Relaxed structures from a DFT study of N on O's site in La2O3 (Ia-3)

They can include metastable forms and reference structures, such as a clean host or a free molecule. Learned potentials proposed many of the starting structures, and made any amorphous part.

A periodic cell (La32NO47, charge -1), relaxed in r2SCAN:
80
Lattice="0 0 -11.3787 0 11.3787 0 11.3787 0 0" pbc="T T T"
O 4.109 1.462 -10.226
O 7.272 4.228 -10.217
O 1.586 7.151 -10.232
O 9.788 9.91 -10.229
O 10.218 1.588 -9.924
O 1.155 4.106 -9.922
O 6.848 7.271 -9.917
O 4.536 9.786 -9.921
O 7.152 1.156 -9.799
O 4.229 4.529 -9.792
O 9.912 6.847 -9.793
O 1.465 10.211 -9.802
La 5.692 2.835 -8.866
La 11.377 8.537 -8.869
La 2.511 5.693 -8.544
La 8.203 5.687 -8.536
La 3.181 11.376 -8.538
La 8.868 11.375 -8.536
La 11.377 2.843 -8.208
La 5.687 8.531 -8.205
O 1.466 1.163 -7.336
O 9.913 4.537 -7.276
O 4.23 6.841 -7.282
O 7.148 10.212 -7.289
O 4.561 1.548 -7.179
O 6.85 4.1 -7.154
O 1.158 7.275 -7.157
O 10.19 9.767 -7.183
O 9.771 1.472 -6.876
O 1.58 4.247 -6.876
O 7.276 7.147 -6.854
O 4.104 9.904 -6.849
La 0.033 0.039 -5.67
La 5.694 0.002 -5.697
La 2.823 2.516 -5.681
La 8.543 3.175 -5.69
La 0.003 5.678 -5.685
La 5.688 5.684 -5.69
La 2.841 8.198 -5.692
La 8.546 8.866 -5.698
O 7.295 1.461 -4.533
O 4.12 4.237 -4.522
O 9.796 7.156 -4.538
O 1.591 9.882 -4.537
N 1.171 1.593 -4.242
O 10.179 4.145 -4.221
O 4.531 7.275 -4.231
O 6.852 9.787 -4.23
O 4.277 1.148 -4.107
O 7.147 4.533 -4.106
O 1.465 6.836 -4.106
O 9.907 10.201 -4.102
La 5.693 2.839 -3.182
La 0.004 8.541 -3.184
La 2.497 0.043 -2.884
La 3.173 5.675 -2.848
La 8.861 5.694 -2.847
La 8.216 11.372 -2.85
La 0.021 2.823 -2.553
La 5.686 8.537 -2.518
O 9.902 1.149 -1.576
O 1.47 4.545 -1.575
O 7.142 6.852 -1.582
O 4.248 10.206 -1.574
O 6.851 1.584 -1.468
O 4.537 4.098 -1.461
O 10.216 7.282 -1.465
O 1.151 9.786 -1.465
O 4.1 7.145 -1.162
O 7.283 9.912 -1.161
O 1.585 1.462 -1.114
O 9.753 4.255 -1.141
La 0.001 0 -0.011
La 8.539 2.515 -0.007
La 2.839 3.173 -0.003
La 5.686 5.687 -0.002
La 11.371 5.682 -0.009
La 8.535 8.201 -0.004
La 2.843 8.873 -0.016
La 5.69 11.376 -0.01

A periodic cell (La32NO47, charge +1), relaxed in r2SCAN with forces of up to 0.75 eV/Å left:
80
Lattice="0 0 -11.3787 0 11.3787 0 11.3787 0 0" pbc="T T T"
La 2.883 3.174 -11.373
La 8.565 8.185 -11.367
La 0.023 11.329 -11.35
La 5.694 11.368 -11.352
La 8.52 2.485 -11.343
La 0.025 5.707 -11.343
La 2.874 8.814 -11.332
O 4.091 1.446 -10.2
O 7.301 4.211 -10.191
O 1.589 7.158 -10.191
O 9.854 9.867 -10.234
O 10.26 1.565 -9.945
O 1.181 4.086 -9.923
O 6.872 7.256 -9.913
O 4.532 9.789 -9.89
O 7.134 1.149 -9.804
O 4.262 4.521 -9.809
O 9.947 6.854 -9.758
O 1.481 10.202 -9.758
La 5.713 2.846 -8.847
La 0.016 8.543 -8.805
La 2.573 5.698 -8.551
La 8.824 11.312 -8.594
La 8.236 5.672 -8.505
La 3.162 11.372 -8.505
La 0.007 2.834 -8.2
La 5.706 8.517 -8.194
O 1.454 1.17 -7.185
O 9.968 4.52 -7.246
O 4.248 6.859 -7.24
O 7.14 10.197 -7.242
O 4.503 1.636 -7.126
O 6.873 4.087 -7.137
O 1.193 7.27 -7.125
O 10.233 9.857 -7.091
O 9.635 1.403 -7.047
O 1.693 4.251 -6.912
O 7.302 7.142 -6.841
O 4.114 9.925 -6.84
La 11.181 0.175 -5.654
La 2.881 2.571 -5.747
La 8.614 3.074 -5.689
La 0.106 5.679 -5.723
La 5.744 5.685 -5.671
La 2.862 8.241 -5.675
La 8.547 8.849 -5.68
La 5.686 11.367 -5.68
N 11.049 2.546 -4.705
O 7.246 1.438 -4.527
O 4.125 4.232 -4.546
O 9.835 7.076 -4.54
O 1.555 10.057 -4.506
O 10.483 3.872 -4.278
O 4.545 7.29 -4.215
O 6.844 9.789 -4.219
O 4.106 1.197 -4.114
O 7.229 4.494 -4.08
O 1.496 6.883 -4.109
O 9.885 10.207 -4.088
La 5.697 2.842 -3.183
La 0.009 8.551 -3.197
La 8.204 0 -2.821
La 3.195 5.699 -2.834
La 8.882 5.692 -2.823
La 2.619 11.248 -2.772
La 5.738 8.498 -2.506
La 11.354 2.806 -2.297
O 7.219 6.809 -1.616
O 4.254 10.177 -1.587
O 9.902 1.101 -1.501
O 6.832 1.574 -1.457
O 4.552 4.1 -1.471
O 1.496 4.553 -1.547
O 10.239 7.266 -1.469
O 1.218 9.734 -1.443
O 1.639 1.419 -1.249
O 9.786 4.217 -1.155
O 4.147 7.131 -1.139
O 7.285 9.9 -1.135
La 5.736 5.662 0.001

A periodic cell (La32NO47, charge +1, atomic moments summing to 1.4 μB), relaxed in r2SCAN with forces of up to 0.13 eV/Å left:
80
Lattice="0 0 -11.3787 0 11.3787 0 11.3787 0 0" pbc="T T T"
La 8.512 2.497 -11.357
La 0.004 5.711 -11.352
La 2.85 8.847 -11.364
O 4.089 1.459 -10.229
O 7.278 4.228 -10.227
O 1.586 7.157 -10.218
O 9.796 9.919 -10.233
O 10.225 1.576 -9.913
O 1.164 4.096 -9.915
O 6.854 7.269 -9.924
O 4.524 9.794 -9.923
O 7.145 1.152 -9.806
O 4.226 4.527 -9.803
O 9.916 6.856 -9.79
O 1.458 10.228 -9.79
La 5.702 2.854 -8.887
La 0.003 8.524 -8.881
La 8.838 11.37 -8.559
La 2.525 5.699 -8.541
La 8.212 5.679 -8.539
La 3.178 11.367 -8.539
La 0.005 2.838 -8.194
La 5.686 8.525 -8.219
O 9.927 4.513 -7.268
O 4.23 6.847 -7.271
O 7.148 10.203 -7.28
O 1.485 1.173 -7.209
O 4.571 1.581 -7.184
O 6.851 4.096 -7.153
O 1.16 7.282 -7.152
O 10.193 9.757 -7.17
O 9.795 1.421 -6.857
O 1.612 4.233 -6.86
O 7.279 7.143 -6.863
O 4.105 9.915 -6.86
La 2.98 2.584 -5.79
La 11.322 11.251 -5.791
La 8.539 3.154 -5.693
La 0.015 5.686 -5.691
La 5.712 5.704 -5.688
La 2.854 8.207 -5.698
La 8.501 8.834 -5.684
La 5.698 11.363 -5.697
O 7.269 1.454 -4.526
O 4.129 4.243 -4.545
O 9.794 7.138 -4.532
O 1.595 9.97 -4.531
N 1.059 1.654 -4.252
O 10.248 4.074 -4.215
O 4.529 7.281 -4.227
O 6.844 9.786 -4.228
O 4.199 1.177 -4.137
O 7.169 4.52 -4.107
O 1.462 6.87 -4.107
O 9.912 10.199 -4.134
La 5.692 2.845 -3.172
La 11.376 8.535 -3.168
La 8.854 5.709 -2.856
La 3.17 5.693 -2.85
La 2.574 11.332 -2.81
La 8.21 11.375 -2.848
La 5.699 8.52 -2.519
La 11.295 2.925 -2.401
O 9.894 1.169 -1.556
O 1.448 4.563 -1.561
O 7.154 6.845 -1.598
O 4.216 10.223 -1.604
O 6.841 1.579 -1.464
O 4.523 4.11 -1.473
O 10.22 7.277 -1.465
O 1.186 9.787 -1.461
O 1.58 1.476 -1.25
O 9.787 4.226 -1.15
O 4.101 7.153 -1.167
O 7.269 9.917 -1.166
La 2.849 3.18 -0.013
La 5.689 5.691 -0.005
La 8.53 8.207 -0.006
La 5.689 11.377 0
La 11.376 11.374 -0.009

A periodic cell (La32NO47, charge +3), relaxed in r2SCAN with forces of up to 0.58 eV/Å left:
80
Lattice="0 0 -11.3787 0 11.3787 0 11.3787 0 0" pbc="T T T"
La 5.674 0.031 -11.348
La 8.52 2.565 -11.347
La 0.024 5.72 -11.348
La 2.931 8.8 -11.304
O 7.354 4.219 -10.252
O 4.098 1.492 -10.212
O 1.589 7.152 -10.188
O 9.831 9.935 -10.248
O 10.255 1.57 -10.032
O 1.182 4.115 -9.917
O 6.859 7.277 -9.932
O 4.555 9.874 -9.884
O 7.184 1.207 -9.816
O 4.26 4.547 -9.814
O 9.932 6.873 -9.794
O 1.452 10.275 -9.785
La 5.718 2.891 -8.884
La 0.019 8.538 -8.877
La 3.162 0.029 -8.554
La 8.865 0.02 -8.591
La 2.551 5.707 -8.535
La 8.234 5.708 -8.549
La 0.006 2.879 -8.225
La 5.691 8.555 -8.241
O 9.923 4.526 -7.291
O 4.256 6.88 -7.279
O 7.15 10.245 -7.282
O 4.553 1.651 -7.18
O 6.869 4.142 -7.159
O 1.179 7.31 -7.163
O 1.481 1.23 -7.108
O 10.232 9.816 -7.088
O 9.817 1.451 -6.882
O 1.581 4.257 -6.853
O 7.327 7.205 -6.858
O 4.085 9.953 -6.885
La 3.012 2.647 -5.833
La 11.371 11.348 -5.803
La 5.635 0.003 -5.736
La 8.529 3.175 -5.711
La 5.72 5.743 -5.694
La 0.002 5.761 -5.735
La 2.854 8.235 -5.707
La 8.472 8.84 -5.748
O 7.147 1.491 -4.574
O 4.132 4.292 -4.56
O 9.802 7.274 -4.498
O 1.572 9.978 -4.546
O 10.323 4.095 -4.28
O 6.876 9.816 -4.253
O 4.539 7.32 -4.234
O 4.02 1.244 -4.149
O 7.191 4.544 -4.117
O 1.452 6.896 -4.1
O 10.135 10.661 -3.737
La 5.648 2.911 -3.201
La 0.071 8.537 -3.094
N 11.013 0.184 -2.962
La 7.943 0.042 -2.861
La 8.886 5.725 -2.865
La 3.19 5.754 -2.851
La 2.539 11.267 -2.763
La 0.039 3.007 -2.524
La 5.704 8.512 -2.508
O 10.13 0.932 -2.074
O 1.472 4.58 -1.599
O 7.197 6.851 -1.608
O 4.26 10.24 -1.596
O 6.885 1.638 -1.475
O 4.525 4.132 -1.488
O 10.236 7.265 -1.461
O 1.331 9.608 -1.362
O 1.6 1.494 -1.264
O 9.88 4.128 -1.234
O 4.163 7.153 -1.163
O 7.243 9.939 -1.15
La 0.072 11.291 -0.059
La 2.862 3.195 -0.011
La 5.72 5.69 -0.026
La 8.538 8.223 -0.006

A periodic cell (La32NO47, atomic moments summing to 0.7 μB), relaxed in r2SCAN:
80
Lattice="0 0 -11.3787 0 11.3787 0 11.3787 0 0" pbc="T T T"
La 8.527 2.508 -11.375
O 4.094 1.46 -10.23
O 7.274 4.228 -10.224
O 1.58 7.158 -10.226
O 9.799 9.919 -10.227
O 10.226 1.584 -9.923
O 1.157 4.101 -9.928
O 6.851 7.27 -9.919
O 4.53 9.792 -9.92
O 7.151 1.155 -9.803
O 4.224 4.523 -9.805
O 9.916 6.855 -9.789
O 1.463 10.226 -9.801
La 5.694 2.844 -8.879
La 0.006 8.537 -8.871
La 8.863 0.002 -8.545
La 2.517 5.694 -8.549
La 8.207 5.684 -8.537
La 3.177 11.373 -8.539
La 0.003 2.842 -8.206
La 5.69 8.53 -8.211
O 1.477 1.172 -7.27
O 9.919 4.524 -7.275
O 4.232 6.843 -7.286
O 7.156 10.212 -7.285
O 4.557 1.571 -7.176
O 6.847 4.099 -7.156
O 1.156 7.272 -7.16
O 10.228 9.798 -7.15
O 9.784 1.456 -6.868
O 1.601 4.237 -6.876
O 7.28 7.149 -6.857
O 4.106 9.911 -6.854
La 2.899 2.546 -5.736
La 8.538 3.169 -5.691
La 0.006 5.676 -5.69
La 5.696 5.694 -5.693
La 2.843 8.195 -5.701
La 8.532 8.858 -5.692
La 5.697 11.373 -5.697
La 11.371 11.354 -5.707
O 7.28 1.459 -4.53
O 4.113 4.232 -4.539
O 9.795 7.153 -4.54
O 1.592 9.893 -4.533
N 1.078 1.601 -4.255
O 10.186 4.131 -4.216
O 4.529 7.276 -4.232
O 6.853 9.787 -4.233
O 4.236 1.166 -4.12
O 7.146 4.531 -4.108
O 1.461 6.84 -4.112
O 9.912 10.204 -4.113
La 5.691 2.842 -3.176
La 0 8.529 -3.181
La 3.171 5.687 -2.852
La 8.849 5.706 -2.855
La 2.53 11.351 -2.86
La 8.212 11.376 -2.848
La 11.331 2.88 -2.493
La 5.691 8.531 -2.521
O 9.898 1.163 -1.568
O 1.454 4.548 -1.581
O 7.144 6.854 -1.585
O 4.232 10.209 -1.592
O 6.844 1.583 -1.465
O 4.526 4.105 -1.47
O 10.211 7.28 -1.464
O 1.166 9.785 -1.466
O 1.588 1.469 -1.213
O 9.774 4.235 -1.161
O 4.098 7.149 -1.166
O 7.277 9.918 -1.163
La 0.002 0.001 -0.018
La 2.839 3.173 -0.018
La 5.685 5.691 -0.004
La 11.374 5.699 0.001
La 8.532 8.208 -0.001
La 2.847 8.861 -0.002
La 5.686 11.377 -0.008

A periodic cell (La32NO47, charge +2, atomic moments summing to 0.7 μB), relaxed in r2SCAN with forces of up to 0.85 eV/Å left:
80
Lattice="0 0 -11.3787 0 11.3787 0 11.3787 0 0" pbc="T T T"
La 8.517 2.49 -11.361
La 2.91 3.184 -11.361
La 5.719 5.679 -11.374
La 8.557 8.2 -11.365
La 0.018 11.321 -11.361
La 5.69 11.374 -11.364
La 0.029 5.73 -11.336
La 2.872 8.816 -11.336
O 4.094 1.45 -10.196
O 7.301 4.22 -10.21
O 1.599 7.155 -10.182
O 9.849 9.875 -10.24
O 10.256 1.566 -9.966
O 1.18 4.087 -9.918
O 6.869 7.266 -9.917
O 4.522 9.805 -9.893
O 7.138 1.155 -9.82
O 4.255 4.526 -9.801
O 9.945 6.853 -9.761
O 1.475 10.217 -9.761
La 5.715 2.848 -8.871
La 0.016 8.543 -8.836
La 8.809 11.318 -8.609
La 2.563 5.687 -8.541
La 8.229 5.683 -8.524
La 3.159 11.37 -8.513
La 11.375 2.826 -8.214
La 5.692 8.518 -8.204
O 6.857 4.088 -7.153
O 9.949 4.503 -7.242
O 4.237 6.856 -7.238
O 7.134 10.194 -7.247
O 1.441 1.185 -7.128
O 9.655 1.387 -7.051
O 4.518 1.638 -7.138
O 1.185 7.284 -7.136
O 10.226 9.812 -7.11
O 1.627 4.254 -6.86
O 7.295 7.144 -6.851
O 4.104 9.93 -6.848
La 2.934 2.576 -5.767
La 8.527 3.077 -5.764
La 0.067 5.772 -5.772
La 11.203 0.033 -5.73
La 5.739 5.702 -5.676
La 2.867 8.244 -5.675
La 8.515 8.843 -5.676
La 5.685 11.354 -5.681
N 10.973 2.558 -4.674
O 7.251 1.434 -4.543
O 4.141 4.239 -4.548
O 9.804 7.074 -4.525
O 1.547 10.045 -4.52
O 10.513 3.79 -4.311
O 4.54 7.291 -4.217
O 6.837 9.787 -4.219
O 4.098 1.206 -4.123
O 7.251 4.484 -4.105
O 1.478 6.877 -4.124
O 9.889 10.21 -4.107
La 5.707 2.845 -3.183
La 0.005 8.544 -3.188
La 3.196 5.706 -2.84
La 8.854 5.71 -2.804
La 2.614 11.253 -2.779
La 8.199 11.37 -2.825
La 5.726 8.507 -2.506
La 0.034 2.84 -2.208
O 7.206 6.816 -1.615
O 4.243 10.185 -1.594
O 9.928 1.13 -1.542
O 6.84 1.572 -1.47
O 4.561 4.11 -1.475
O 1.503 4.558 -1.534
O 10.225 7.272 -1.466
O 1.219 9.736 -1.453
O 1.65 1.429 -1.239
O 9.812 4.219 -1.167
O 4.136 7.139 -1.15
O 7.28 9.905 -1.141

A periodic cell (La32NO47, charge +5), relaxed in r2SCAN with forces of up to 0.52 eV/Å left:
80
Lattice="0 0 -11.3787 0 11.3787 0 11.3787 0 0" pbc="T T T"
La 2.889 3.205 -11.374
La 5.664 0.008 -11.3
La 8.469 2.602 -11.304
La 0.013 5.707 -11.293
La 2.878 8.824 -11.349
La 0.138 -0.001 -11.243
O 4.09 1.478 -10.225
O 7.329 4.239 -10.239
O 1.581 7.174 -10.205
O 9.847 9.974 -10.242
O 10.213 1.616 -10.001
O 1.194 4.104 -9.911
O 6.878 7.291 -9.932
O 4.502 9.815 -9.913
O 7.16 1.214 -9.798
O 4.251 4.551 -9.809
O 9.92 6.875 -9.785
O 1.449 10.277 -9.74
La 5.705 2.908 -8.868
La 0.002 8.501 -8.873
La 3.207 0.023 -8.55
La 8.83 0.021 -8.573
La 2.556 5.719 -8.539
La 8.226 5.706 -8.539
La 5.677 8.529 -8.253
La 0.018 2.901 -8.211
O 9.921 4.518 -7.287
O 4.254 6.87 -7.268
O 7.136 10.224 -7.295
O 1.519 1.216 -7.169
O 4.564 1.641 -7.183
O 1.188 7.324 -7.154
O 6.884 4.118 -7.149
O 10.208 9.772 -7.117
O 7.316 7.187 -6.864
O 4.086 9.949 -6.875
O 9.878 1.397 -6.837
O 1.585 4.265 -6.85
La 0.115 11.247 -6
La 5.645 0.002 -5.758
La 3.031 2.665 -5.846
La 11.372 5.754 -5.764
La 8.436 8.804 -5.777
La 8.55 3.161 -5.705
La 5.733 5.725 -5.7
La 2.888 8.221 -5.71
O 4.155 4.274 -4.563
O 7.173 1.464 -4.54
O 9.82 7.314 -4.474
O 1.541 9.983 -4.511
O 10.336 4.107 -4.274
O 4.05 1.251 -4.171
O 4.553 7.301 -4.233
O 6.865 9.803 -4.247
O 7.208 4.528 -4.12
O 1.479 6.84 -4.1
O 10.182 10.675 -3.66
N 10.783 0.318 -3.173
La 5.661 2.924 -3.194
La 0.141 8.385 -3.078
La 3.237 5.738 -2.856
La 8.866 5.727 -2.866
La 7.796 0.002 -2.834
La 2.616 11.295 -2.778
La 0.134 3.166 -2.51
La 5.691 8.472 -2.503
O 10.186 0.831 -2.181
O 1.5 4.657 -1.563
O 7.196 6.847 -1.596
O 4.247 10.233 -1.592
O 6.875 1.607 -1.455
O 4.542 4.14 -1.479
O 1.555 1.536 -1.351
O 10.259 7.224 -1.448
O 1.182 9.815 -1.418
O 9.899 4.095 -1.239
O 4.13 7.18 -1.157
O 7.218 9.928 -1.145
La 5.704 5.719 0
La 8.554 8.226 -0.002

A periodic cell (La32NO47, charge +4, atomic moments summing to 0.8 μB), relaxed in r2SCAN with forces of up to 0.53 eV/Å left:
80
Lattice="0 0 -11.3787 0 11.3787 0 11.3787 0 0" pbc="T T T"
La 5.667 0.026 -11.334
La 8.479 2.587 -11.319
La 0.015 5.707 -11.318
La 2.887 8.824 -11.344
La 0.11 11.36 -11.297
O 4.09 1.485 -10.219
O 7.332 4.233 -10.243
O 1.581 7.167 -10.205
O 9.842 9.96 -10.231
O 10.222 1.604 -10.009
O 1.189 4.107 -9.913
O 6.876 7.284 -9.933
O 4.522 9.837 -9.911
O 7.169 1.206 -9.807
O 4.256 4.544 -9.809
O 9.926 6.872 -9.788
O 1.461 10.264 -9.756
La 5.712 2.889 -8.877
La 0.006 8.514 -8.867
La 8.842 0.022 -8.576
La 3.194 0.025 -8.55
La 2.555 5.715 -8.543
La 8.232 5.705 -8.538
La 0.007 2.892 -8.22
La 5.683 8.541 -8.25
O 9.928 4.522 -7.282
O 4.258 6.871 -7.271
O 7.146 10.228 -7.287
O 4.564 1.644 -7.177
O 6.879 4.123 -7.153
O 1.188 7.313 -7.159
O 1.498 1.218 -7.144
O 10.226 9.795 -7.103
O 9.852 1.423 -6.86
O 1.584 4.258 -6.853
O 7.324 7.194 -6.863
O 4.092 9.948 -6.886
La 0.059 11.288 -5.905
La 3.023 2.648 -5.834
La 8.457 8.817 -5.764
La 8.544 3.17 -5.702
La 5.738 5.732 -5.692
La 0 5.757 -5.743
La 2.876 8.233 -5.702
La 5.645 11.372 -5.739
O 7.169 1.474 -4.555
O 4.151 4.278 -4.569
O 9.812 7.288 -4.487
O 1.572 9.975 -4.526
O 10.335 4.102 -4.26
O 4.046 1.25 -4.165
O 4.552 7.303 -4.232
O 6.881 9.804 -4.249
O 7.204 4.53 -4.115
O 1.477 6.86 -4.104
O 10.169 10.652 -3.692
N 10.829 0.359 -3.189
La 5.661 2.911 -3.196
La 0.104 8.444 -3.1
La 3.215 5.735 -2.858
La 8.873 5.729 -2.868
La 7.888 0.016 -2.845
La 2.585 11.298 -2.778
La 0.066 3.073 -2.485
La 5.698 8.499 -2.508
O 10.177 0.823 -2.095
O 1.476 4.61 -1.59
O 7.196 6.856 -1.597
O 4.239 10.238 -1.597
O 6.884 1.62 -1.466
O 4.536 4.135 -1.484
O 10.25 7.242 -1.453
O 1.221 9.767 -1.407
O 1.587 1.516 -1.299
O 9.874 4.118 -1.227
O 4.135 7.173 -1.166
O 7.225 9.936 -1.145
La 2.874 3.199 -0.009
La 5.703 5.713 -0.013
La 8.552 8.233 -0.002

A periodic cell (La32NO47, charge +5), relaxed in r2SCAN with forces of up to 0.58 eV/Å left:
80
Lattice="0 0 -11.3787 0 11.3787 0 11.3787 0 0" pbc="T T T"
La 8.503 2.48 -11.372
La 8.537 8.231 -11.359
La 2.913 8.832 -11.375
La 0.019 11.311 -11.356
La 5.734 11.36 -11.377
La 2.915 3.183 -11.348
La 0.014 5.72 -11.316
O 7.307 4.218 -10.257
O 4.125 1.456 -10.235
O 1.65 7.15 -10.232
O 9.826 9.908 -10.202
O 10.258 1.582 -9.914
O 6.869 7.252 -9.939
O 4.554 9.793 -9.922
O 7.194 1.146 -9.809
O 4.261 4.55 -9.839
O 9.958 6.858 -9.759
O 1.486 10.225 -9.787
O 1.249 4.137 -9.719
La 5.729 2.843 -8.937
La 0.035 8.551 -8.901
La 2.654 5.812 -8.681
La 8.21 5.697 -8.576
La 8.838 11.333 -8.564
La 3.205 11.354 -8.565
La 11.323 2.755 -8.26
La 5.719 8.518 -8.236
O 4.26 6.839 -7.257
O 7.176 10.196 -7.261
O 1.541 1.276 -7.156
O 4.68 1.547 -7.191
O 6.815 4.102 -7.186
O 9.954 4.491 -7.219
O 1.224 7.207 -7.212
O 10.292 9.734 -7.123
O 9.807 1.41 -6.863
O 7.336 7.147 -6.865
O 4.109 9.899 -6.869
La 3.203 2.461 -5.787
La 8.346 3.054 -5.839
La 11.172 6.095 -5.849
La 11.357 11.242 -5.792
O 0.94 3.779 -5.697
La 5.755 5.749 -5.676
La 2.887 8.212 -5.691
La 8.502 8.872 -5.673
La 5.713 11.268 -5.684
N 0.215 3.026 -4.971
O 7.216 1.427 -4.552
O 4.144 4.24 -4.618
O 10.572 3.627 -4.499
O 9.718 7.141 -4.451
O 1.611 10.007 -4.5
O 4.104 1.198 -4.152
O 1.366 6.846 -4.196
O 4.506 7.27 -4.225
O 6.872 9.768 -4.218
O 7.314 4.457 -4.13
O 9.969 10.239 -4.125
La 5.731 2.854 -3.151
La 0.012 8.558 -3.116
La 3.146 5.683 -2.871
La 8.223 11.369 -2.845
La 8.812 5.745 -2.74
La 2.637 11.248 -2.748
La 5.714 8.505 -2.528
La 0.019 2.828 -2.183
O 7.192 6.833 -1.613
O 4.261 10.197 -1.604
O 9.954 1.146 -1.544
O 6.862 1.581 -1.484
O 4.515 4.104 -1.508
O 1.459 4.515 -1.489
O 10.232 7.257 -1.422
O 1.221 9.771 -1.444
O 1.606 1.458 -1.245
O 9.86 4.189 -1.183
O 4.108 7.124 -1.203
O 7.298 9.909 -1.178
La 5.707 5.685 -0.039

A periodic cell (La32NO47, charge +3), relaxed in r2SCAN with forces of up to 0.11 eV/Å left:
80
Lattice="0 0 -11.3787 0 11.3787 0 11.3787 0 0" pbc="T T T"
La 2.844 3.16 -11.367
La 5.689 5.693 -11.356
La 8.541 8.2 -11.358
La 5.706 11.369 -11.357
La 0.019 5.717 -11.346
La 2.873 8.842 -11.329
O 4.091 1.452 -10.215
O 7.314 4.221 -10.218
O 9.866 9.878 -10.233
O 1.656 7.131 -10.149
O 10.202 1.53 -9.955
O 6.842 7.277 -9.899
O 4.516 9.826 -9.867
O 7.167 1.151 -9.83
O 1.152 4.111 -9.828
O 4.209 4.52 -9.781
O 9.94 6.849 -9.762
O 1.474 10.251 -9.733
La 5.751 2.849 -8.903
La 0.023 8.512 -8.842
La 2.532 5.681 -8.553
La 8.804 11.309 -8.598
La 8.189 5.704 -8.525
La 3.238 11.359 -8.539
La 11.149 2.863 -8.28
La 5.669 8.499 -8.192
O 7.162 10.148 -7.258
O 1.575 1.471 -7.152
O 4.75 1.469 -7.211
O 9.863 4.527 -7.241
O 4.202 6.812 -7.229
O 6.778 4.119 -7.105
O 1.156 7.113 -7.129
O 10.291 9.799 -7.117
O 9.641 1.375 -6.938
O 7.292 7.16 -6.84
O 4.091 9.899 -6.834
O 1.382 3.746 -6.493
N 0.998 2.386 -6.088
La 3.398 2.598 -5.746
La 8.469 3.139 -5.672
La 2.816 8.195 -5.684
La 8.536 8.824 -5.681
La 5.767 11.262 -5.668
La 11.221 11.336 -5.737
La 11.287 5.697 -5.603
La 5.756 5.774 -5.616
O 7.249 1.434 -4.48
O 4.195 4.309 -4.472
O 9.784 7.135 -4.49
O 1.536 10.058 -4.547
O 10.213 4.048 -4.191
O 4.486 7.335 -4.199
O 6.905 9.733 -4.201
O 4.183 1.2 -4.096
O 7.182 4.51 -4.054
O 1.426 6.881 -4.083
O 9.937 10.264 -4.139
La 5.746 2.868 -3.072
La 0.001 8.551 -3.138
La 3.164 5.73 -2.805
La 8.86 5.688 -2.797
La 2.633 11.258 -2.775
La 8.213 11.366 -2.814
La 5.721 8.502 -2.485
La 11.325 2.94 -2.427
O 9.952 1.177 -1.61
O 7.16 6.825 -1.565
O 4.243 10.195 -1.568
O 1.452 4.538 -1.543
O 1.609 1.462 -1.35
O 6.862 1.566 -1.439
O 4.509 4.106 -1.426
O 10.234 7.276 -1.44
O 1.221 9.765 -1.44
O 9.869 4.2 -1.139
O 4.109 7.152 -1.129
O 7.284 9.912 -1.133
La 8.535 2.494 -0.009
La 0.022 11.358 -0.011

A periodic cell (La32NO47, charge +2, atomic moments summing to 0.7 μB), relaxed in r2SCAN with forces of up to 0.24 eV/Å left:
80
Lattice="0 0 -11.3787 0 11.3787 0 11.3787 0 0" pbc="T T T"
La 2.845 3.149 -11.366
La 0.003 5.68 -11.375
La 5.711 11.363 -11.377
La 2.858 8.808 -11.315
La 11.314 11.349 -11.327
O 7.302 4.215 -10.254
O 4.122 1.445 -10.226
O 1.57 7.156 -10.214
O 9.739 9.901 -10.171
O 10.184 1.569 -9.903
O 1.163 4.096 -9.923
O 6.832 7.261 -9.929
O 4.524 9.789 -9.906
O 7.172 1.145 -9.825
O 4.226 4.505 -9.789
O 9.912 6.826 -9.804
O 1.442 10.203 -9.748
La 5.743 2.844 -8.913
La 11.35 8.512 -8.861
La 2.519 5.737 -8.58
La 3.167 11.372 -8.553
La 8.838 0.009 -8.535
La 8.207 5.675 -8.548
La 11.345 2.856 -8.224
La 5.686 8.506 -8.228
O 9.877 4.497 -7.254
O 4.241 6.843 -7.265
O 1.5 1.259 -7.226
O 4.648 1.527 -7.205
O 7.12 10.245 -7.244
O 6.834 4.113 -7.141
O 1.147 7.296 -7.148
O 10.271 9.835 -7.117
O 1.536 4.315 -6.934
O 7.312 7.185 -6.881
O 4.081 9.906 -6.856
O 9.803 1.43 -6.802
La 3.053 2.821 -6.067
La 0.014 11.311 -5.765
La 5.701 11.287 -5.768
La 8.506 3.145 -5.69
La 11.346 5.697 -5.704
La 5.759 5.767 -5.669
La 2.831 8.196 -5.685
La 8.543 8.858 -5.681
O 4.18 4.316 -4.589
O 7.083 1.454 -4.537
O 9.757 7.135 -4.52
O 1.56 9.931 -4.486
O 6.845 9.78 -4.25
O 10.272 4.002 -4.24
O 4.512 7.305 -4.215
N 2.136 1.812 -4.055
O 7.162 4.488 -4.052
O 1.429 6.842 -4.107
O 9.931 10.259 -4.147
O 3.49 1.496 -3.996
La 5.662 2.918 -3.174
La 11.329 8.497 -3.175
La 8.177 0.016 -2.873
La 3.155 5.696 -2.857
La 8.883 5.652 -2.831
La 2.42 11.158 -2.618
La 0.029 2.855 -2.461
La 5.714 8.499 -2.508
O 9.925 1.15 -1.624
O 1.462 4.499 -1.577
O 7.161 6.811 -1.598
O 4.255 10.198 -1.588
O 6.818 1.599 -1.5
O 4.522 4.11 -1.485
O 10.195 7.236 -1.471
O 1.102 9.679 -1.376
O 9.872 4.162 -1.189
O 4.093 7.139 -1.158
O 7.301 9.921 -1.193
O 1.529 1.394 -1.078
La 8.531 2.493 -0.035
La 5.686 5.679 -0.011
La 8.522 8.186 -0.006
